Computed values

[DFT (PBEsol)] Ga3AlP2Sb2 (P3m1) (remark: without LO-TO splitting): highest phonon wavenumber at q = 0 (without LO–TO splitting) = 378 cm-1
[DFT (r2SCAN)] rhombohedral LaKO2 (R-3m), under 5 GPa: V/N = 17 A^3/atom [experiment: LaKO2 (R-3m) at ambient pressure: volume 18.49 Å³/atom (diffraction)]
[PET-OMAD-S (machine-learned potential)] tetragonal InScLu (P4/nmm): V/N = 25 A^3/atom
[PET-OMat-S (machine-learned potential)] tetragonal Al5NiRu4 (P4/mmm): V/N = 13 A^3/atom
[DFT (PBEsol)] hexagonal MgGeN2 (magnesium germanium nitride) (P63/mmc) (remark: without LO-TO splitting): highest phonon wavenumber at q = 0 (without LO–TO splitting) = 1004 cm-1
[PET-OMat-S (machine-learned potential)] tetragonal Mg4SSe2Te (P-4m2): lowest ω_opt(Γ) (< 0 if imaginary) = 49.23 cm-1
[r²SCANh] tetragonal Ga3AsSb2 (P-4m2): calculated smallest valence-to-conduction band gap at the same k-point = 0.771 eV
[PBEsol+SOC] monoclinic IrFe5 (C2/m): electronic density of states near the Fermi level (within about 0.2 eV) = 0.866 states/eV per atom, largest atomic spin magnetic moment = 2.483 μB, maximum absolute m_orb over all atomic sites = 0.092 μB
[DFT (PBEsol)] tetragonal Al2InP2N (I-4m2) (remark: without LO-TO splitting): highest phonon wavenumber at q = 0 (without LO–TO splitting) = 488 cm-1
[DFT (r2SCAN)] rhombohedral Ga5InBAs7 (R3m), uniaxial strain ε = -1.5% along [0001]: mean lateral strain ε_lat = 0.311 %
[SevenNet-l3i5 (machine-learned potential)] TbRu2B2 (I4/mmm): E_form = -0.5 eV atom⁻¹
[PET-OMat-S (machine-learned potential)] chalcopyrite cadmium germanium diphosphide (I-42d), biaxially strained by +1% in the (001) plane, cell otherwise fixed (remark: without LO-TO splitting): highest phonon wavenumber at q = 0 (without LO–TO splitting) = 354 cm-1